With GGA-PBEsol, we obtain for KAsF6 (space group R-3) (-1.5% [0001] uniaxial strain) (remark: without LO-TO splitting) a highest Γ-point phonon frequency of 656 cm⁻¹. Experimentally, unstrained KAsF6 (R-3) has a highest zone-centre phonon of 703 cm⁻¹ (powder, infrared absorption). With r2SCAN+rVV10, we obtain for NiAgGaAl (space group F-43m) (at the lattice parameters of NiCuGaAl) a magnetization M of 0.00 μ_B/atom.